Computed values

DFT-LDA gives orthorhombic Ca2CuO3 [Immm, no. 71] a formation energy of -2.52 eV per atom.
HSEsol gives WCl6 [R-3] a formation energy of -0.90 eV per atom. Experimentally, it has a formation enthalpy of -593.7 kJ/mol (298.15 K).
LAK predicts that monoclinic NaSbS2 [C2/c, no. 15] has a formation energy of -0.82 eV per atom.
DFT (PBE) gives hexagonal perovskite Ba5Ta4O15 a formation energy of -3.02 eV per atom.
revTPSS predicts that orthorhombic CsTbCdSe3 [Cmcm, no. 63] has a formation energy of -1.43 eV per atom.
revTPSS predicts that orthorhombic Ba2BiInS5 [Cmc21, no. 36] has a formation energy of -1.35 eV per atom.
BEEF-vdW gives spinel ZnCr2S4 a formation energy of -0.82 eV per atom.
revPBE+D3 predicts that B2 RhGa [Pm-3m, no. 221] has a formation energy of -0.77 eV per atom. In the lab, it shows a formation enthalpy of -146.4 kJ/mol (powder, high-temperature direct synthesis calorimetry).
revTPSS gives tetragonal HfAu [P4/nmm, no. 129] a formation energy of -0.55 eV per atom.
rev-vdW-DF2 gives beryl (Be3Al2Si6O18) a formation energy of -2.95 eV per atom. Experiment gives Be3Al2Si6O18 (P6/mcc) a formation enthalpy of -9007 kJ/mol (beryl, 298 K).
r2SCAN meta-GGA gives beta-MgMoO4 a formation energy of -2.51 eV per atom. As measured, it has a formation enthalpy of -1400.8 kJ/mol (298 K).
SCAN gives LiCrGe2O6 [P21/c] a formation energy of -2.07 eV per atom.